DFT results

Task: estimate the HSE06 result for orthorhombic LiAgAu$_2$Ti$_2$O$_6$ (Ama2, orthorhombic).
Answer: calculated direct gap E$_g$^dir 1.99 eV and bandgap calculated with spin–orbit coupling (SOC) 1.83 eV

Q: What does HSE06 give for triclinic La$_6$RuI$_{10}$ (P$\bar{1}$, triclinic)?
A: The calculated direct gap E$_g$^dir is 0.51 eV.

Task: estimate the HSE06+D3 result for orthorhombic Ba$_2$AsF (Pnma, orthorhombic).
Answer: calculated direct gap E$_g$^dir 1.53 eV, bandgap calculated with spin–orbit coupling (SOC) 1.52 eV, D$_{calc}$ 4.56 g/cm³ and energy above the convex hull of competing phases 88 meV per atom

Task: estimate the HSE06 result for rhombohedral Nd$_{16}$O$_{25}$ (R3, rhombohedral) (remark: 4f levels left out).
Answer: calculated direct gap E$_g$^dir 0.71 eV

Task: estimate the HSE06 result for wurtz-kesterite Ag$_2$ZnSiS$_4$.
Answer: calculated direct gap E$_g$^dir 3.04 eV, bandgap calculated with spin–orbit coupling (SOC) 2.92 eV, D$_{calc}$ 4.29 g/cm³ and energy above the convex hull of competing phases -20 meV per atom
Measurements on it find an optical gap of 3.28 eV (at an unstated temperature, by diffuse reflectance spectroscopy), a band gap of 3.28 eV (monoclinic, direct) and a density of 4.366 g/cm³ (monoclinic, calculated from X-ray cell).

Task: estimate the HSE06+D3 result for trigonal SeS (P3$_2$21, trigonal).
Answer: calculated direct gap E$_g$^dir 2.66 eV, bandgap calculated with spin–orbit coupling (SOC) 2.23 eV, D$_{calc}$ 3.72 g/cm³ and energy above the convex hull of competing phases 54 meV per atom
When SeS (phase not stated) is measured, the density is 3.29 g/cm³.

Q: What does r2SCAN give for CsZr2N3 (P-6m2)?
A: The calculated direct gap E$_g$^dir is 1.80 eV.

Q: What does HSE06 give for trigonal K$_2$Zr(PO$_4$)$_2$ (P$\bar{3}$, trigonal)?
A: The calculated direct gap E$_g$^dir is 6.68 eV.

Task: estimate the HSE06 result for Tl2WO6 (C2/c).
Answer: calculated direct gap E$_g$^dir 1.92 eV, D$_{calc}$ 9.66 g/cm³ and energy above the convex hull of competing phases 50 meV per atom

Q: What does HSE06 give for CdI2-type PtO$_2$?
A: The calculated direct gap E$_g$^dir is 3.51 eV and the bandgap calculated with spin–orbit coupling (SOC) is 2.98 eV.
In experiments on PtO2 (P-3m1), the band gap is 1.3 eV (film, optical).

Task: estimate the HSE06 result for KLaGeO4 (Pnma).
Answer: calculated direct gap E$_g$^dir 5.36 eV

Task: estimate the HSE06 result for cubic PtSbP (P2$_1$3, cubic).
Answer: calculated direct gap E$_g$^dir 1.21 eV, bandgap calculated with spin–orbit coupling (SOC) 0.79 eV, D$_{calc}$ 10.26 g/cm³ and energy above the convex hull of competing phases 85 meV per atom

Task: estimate the HSE06 result for trigonal Nd$_2$Te$_3$O$_{12}$ (P$\bar{3}$m1, trigonal) (remark: 4f levels left out).
Answer: calculated direct gap E$_g$^dir 4.17 eV

Q: What does HSE06 give for monoclinic Nd$_6$Y$_6$B$_5$I$_{49}$ (C2, monoclinic) (remark: 4f levels left out)?
A: The calculated direct gap E$_g$^dir is 3.44 eV.

Task: estimate the HSE06 result for rhombohedral ordered Ba$_4$Ga$_2$Hf$_{0.5}$Ti$_{0.5}$TeO$_{12}$ (R$\bar{3}$m, rhombohedral).
Answer: calculated direct gap E$_g$^dir 3.53 eV

Task: estimate the HSE06 result for Ba3SbTe (P3m1).
Answer: calculated direct gap E$_g$^dir 0.88 eV

Q: What does HSE06 give for trigonal ordered Ge$_{0.5}$Si$_{0.5}$O$_2$ (P3$_1$21, trigonal)?
A: The calculated direct gap E$_g$^dir is 6.61 eV and the bandgap calculated with spin–orbit coupling (SOC) is 6.51 eV.

Task: estimate the HSE06 result for YInTe2 (P63/mmc).
Answer: calculated direct gap E$_g$^dir 1.57 eV and bandgap calculated with spin–orbit coupling (SOC) 0.42 eV

Q: What does HSE06 give for cubic Ca$_3$CdO$_4$ (Pm$\bar{3}$m, cubic)?
A: The calculated direct gap E$_g$^dir is 3.46 eV and the bandgap calculated with spin–orbit coupling (SOC) is 2.62 eV.

Q: What does HSE06 give for tetragonal ordered Cd$_{0.5}$Zn$_{0.5}$O (P4$_1$2$_1$2, tetragonal)?
A: The calculated direct gap E$_g$^dir is 1.62 eV, the bandgap calculated with spin–orbit coupling (SOC) is 1.62 eV, the D$_{calc}$ is 6.00 g/cm³ and the energy above the convex hull of competing phases is 35 meV per atom.

Q: What does r²SCANh give for cubic HgBe$_3$Te$_4$ (P$\bar{4}$3m, cubic)?
A: The calculated direct gap E$_g$^dir is 1.77 eV, the D$_{calc}$ is 6.02 g/cm³ and the energy above the convex hull of competing phases is 60 meV per atom.

Q: What does HSE06 give for orthorhombic MgAl$_2$SiN$_4$ (Pmn2$_1$, orthorhombic)?
A: The calculated direct gap E$_g$^dir is 5.82 eV.

Task: estimate the HSE06 result for monoclinic CuGaSi$_2$O$_6$ (C2/c, monoclinic).
Answer: calculated direct gap E$_g$^dir 4.05 eV, bandgap calculated with spin–orbit coupling (SOC) 3.91 eV, D$_{calc}$ 3.37 g/cm³ and energy above the convex hull of competing phases 55 meV per atom

Task: estimate the HSE06 result for zinc blende MnS.
Answer: calculated direct gap E$_g$^dir 3.51 eV, D$_{calc}$ 3.26 g/cm³ and energy above the convex hull of competing phases -150 meV per atom
Experiment gives MnS (F-43m) a density of 3.3 g/cm³ (β).